Computed values

Crystal & Symmetry & System & experiment & Theory & Remark & Result \\
\hline
orthorhombic black P & - & -2.25% strain applied along the [100] axis & unstrained P (orthorhombic A17 black phosphorus, Cmce): highest zone-centre phonon = 467 cm⁻¹ (Raman) & HSE06+D3(BJ) & without LO-TO splitting & highest optical phonon frequency at Γ 509 cm⁻¹ \\
MgScV$_{2}$N (magnesium scandium vanadium nitride) & P4/mmm, no. 123 & - & - & DFT (PBEsol) & - & elastic stiffness constant C$_{33}$ 279.1 GPa; elastic stiffness constant C$_{44}$ 68.86 GPa; ħω_p (directional average) 2.830 eV; ab-plane unscreened plasma frequency 2.618 eV; ω$_{p}$ ∥ c 3.211 eV; (ρλ)_avg over directions 15.93 10⁻¹⁶ Ω m² \\